First-principles data

With PBEsol, we obtain for TaW [Cmmm] a DOS near E$_F$ (about ±0.2 eV) of 0.749 states/eV per atom and an average band velocity magnitude at E$_F$ of 6.411 10⁵ m/s. With PBEsol, we obtain for a (100)-oriented surface of tetragonal RbMnSb [P4/nmm, No. 129] (t$_{film}$ = 4.6 Å) (remark: not the ground state) an E$_{surf}$ of 0.36 J m-2. With PBE, we obtain for a (010)-oriented surface of orthorhombic IrPtO$_4$ [Cmmm, No. 65] (t$_{film}$ = 9.7 Å) a mean distance to the closest neighbouring atom of 1.984 Å, a separation of the film's two opposite outermost atomic planes of 8.938 Å and a shortest interatomic distance of 1.922 Å. With PBE+D3(BJ), we obtain for neutral Vac_W in S2Se2VW [P3m1] (24-atom host supercell) a DOS near E$_F$ (about ±0.4 eV) of 0.558 states/eV per atom, an electron spin polarization in an energy window around E$_F$ of -7.94 %, a cell spin magnetic moment of 2.827 μ_B and a largest local magnetic moment (spin contribution) of 0.602 μ_B. As measured, In0.5Ga0.5N (alloy, wurtzite, P63mc) has a band gap of 1.75 eV (film, 295 K, optical absorption). With HSE06@PBE, we obtain for orthorhombic InGaN$_2$ [Pmc2$_1$, No. 26] a calculated electronic band gap of 1.72 eV. Calculations on the (100) face of K-Zn-Ga compound KZn2Ga2 [P4/nmm] (4.4-Å-thick slab) with LDA yield a DOS near E$_F$ (about ±0.2 eV) of 0.413 states/eV per atom. In the lab, GaN (P63mc) shows an electron affinity of 4.11 eV. Calculations on a (001)-oriented surface of rock-salt gallium(III) nitride (t$_{film}$ = 8.4 Å) with PBE yield a CBM depth below vacuum of 4.25 eV. With RPBE, we obtain for a (110)-oriented surface of cubic Cr (chromium metal) [Im$\bar{3}$m, No. 229] (t$_{film}$ = 10.1 Å) (remark: doubtful) a DOS near E$_F$ (about ±0.2 eV) of 0.974 states/eV per atom. Experiment gives GeSe (Pnma) an electron affinity of 4.27 eV (ionisation energy less the band gap). With PBE, we obtain for an ultrathin sheet of rhombohedral germanium monoselenide (1 layer thick) (remark: doubtful) a CBM depth below vacuum of 3.75 eV. Calculations on the (100) surface of WMnAs [P4/nmm] (3.8 Å film) with PBE (remark: doubtful) yield a mean distance to the closest neighbouring atom of 2.423 Å, a separation of the film's two opposite outermost atomic planes of 3.022 Å and a shortest interatomic distance of 2.270 Å. With vdW-DF-cx, we obtain for a Zr atom occupying a Hf lattice site (Zr$_{\mathrm{Hf}}$) in tetragonal Hf$_2$SiAs$_3$ [P$\bar{4}$m2, No. 115] (25% Zr doping) a DOS near E$_F$ (about ±0.4 eV) of 0.299 states/eV per atom. In experiments on Ta (Im-3m), the volume is 18.06 Å³/atom (diffraction). With PBE, we obtain for Ta [Im-3m] a V/N of 18.3 Å³ per atom. Calculations on a (11$\bar{2}$0)-oriented surface of rhombohedral CdZnTe$_2$ [R3m, No. 160] (t$_{film}$ = 4.5 Å) with PBE0@PBE yield a calculated minimum direct band gap of 3.529 eV. Calculations on a (110)-oriented surface of zinc-blende SiGe (21.8 Å layer with hydrogen surface passivation) with PBE yield a slab thickness between the outermost non-H nuclei of 19.77 Å and a minimum interatomic distance excluding H atoms of 2.410 Å. As measured, NbS2 (phase not stated) has a formation enthalpy of -1.23 eV/atom (298.15 K). With r2SCAN+D3(BJ), we obtain for 3R-niobium disulphide a formation energy of -1.28 eV per atom. Measurements on Na3Sb (P63/mmc) find an ionisation energy of 3.1 eV (film, photoelectric threshold energy, photoemission threshold). Calculations on a (0001)-oriented surface of hexagonal sodium antimonide (t$_{film}$ = 9.5 Å) with HSE06@PBE yield an ionisation energy of 3.15 eV. Calculations on a (110)-oriented surface of orthorhombic HfTiSi$_4$ [F222, No. 22] (t$_{film}$ = 8.5 Å) with PBEsol yield a mean distance to the closest neighbouring atom of 2.531 Å, a separation of the film's two opposite outermost atomic planes of 7.560 Å and a shortest interatomic distance of 2.464 Å. Calculations on a film, in (10$\bar{1}$1) orientation, of Mg (magnesium metal) (approximately 11 Å thick) with PBE+D3(BJ) yield a work function φ of 3.61 eV. With LDA, we obtain for a (010)-oriented surface of orthorhombic Mg$_3$Cu$_5$ [Amm2, No. 38] (t$_{film}$ = 12.0 Å) a work function φ of 4.44 eV. With PBEsol, we obtain for Pt6GaSn [P4/mmm] a DOS near E$_F$ (about ±0.4 eV) of 0.440 states/eV per atom. Calculations on WMoN2 [P3m1] with MACE-MPA-0 (machine-learned potential) yield a formation energy of -0.19 eV per atom. With PBE, we obtain for an Al atom occupying a Si lattice site (Al$_{\mathrm{Si}}$) (site 1 of 3) in orthorhombic barium disilicide (1 of 16 replaced) (remark: doubtful: the moment doesn't fit the electron count, so bands are partly filled on this k-mesh) a cell spin magnetic moment of 0.665 μ_B and a largest local magnetic moment (spin contribution) of 0.044 μ_B. As measured, ZrO2 (phase not stated) has an electron affinity of 2.5 eV. With PBE, we obtain for a (100)-oriented surface of t-zirconium oxide (t$_{film}$ = 5.4 Å) a CBM depth below vacuum of 2.09 eV. Calculations on Hf substituting for Sc in ScGe2SbTe5 [P3m1] (1 in 4) with rSCAN (remark: doubtful: it includes the strain energy of another functional's geometry) yield a substitution energy of 1.47 eV.